First-principles data

formula & symmetry & system & functional & mean atomic volume [Å^3/atom] & measured \\
\hline
Na$_2$AgBi & Cmcm, No. 63 & - & r²SCAN+rVV10 & 26.8 & - \\
CaBe2Si2 & I4/mmm & no spin & r2SCAN & 15.1 & - \\
HgBeF$_4$ & Cmcm, No. 63 & - & HSE06 & 14.3 & - \\
ScIrZn$_2$ & F$\bar{4}$3m, No. 216 & - & PBE & 15.9 & - \\
TaOs & Pm-3m & - & PBE & 16.2 & - \\
Eu$_2$O$_2$Br & C2/m, No. 12 & - & r²SCAN+rVV10 & 20.3 & - \\
Ba2MgReO6 & Fm-3m & - & r2SCAN & 13.2 & volume = 13.21 Å³/atom (diffraction) \\
L12 TiAl$_3$ & Pm$\bar{3}$m, No. 221 & - & PBE & 15.8 & - \\
MnO(OH) & Cm & - & PBEsol & 9.0 & MnO(OH) (Pnma): volume = 8.72 Å³/atom (diffraction) \\
Sc2Pd3AgSi4 & P4/nmm & - & r2SCAN & 16.4 & - \\
LiPbF$_3$ & Pnma, No. 62 & - & r²SCAN+rVV10 & 11.8 & - \\
YMoO$_4$ & P$\bar{1}$, No. 2 & - & r²SCANh & 13.0 & - \\
Fe$_2$CrF$_6$ & P2, No. 3 & - & r²SCAN+U & 12.4 & - \\
GdAuGa & Pnma & - & r2SCAN & 21.0 & - \\
RbGd$_2$F$_7$ & R$\bar{3}$m, No. 166 & - & PBE & 17.3 & - \\
LiMnRuBr$_6$ & R3, No. 146 & - & r²SCAN+U+rVV10 & 25.2 & - \\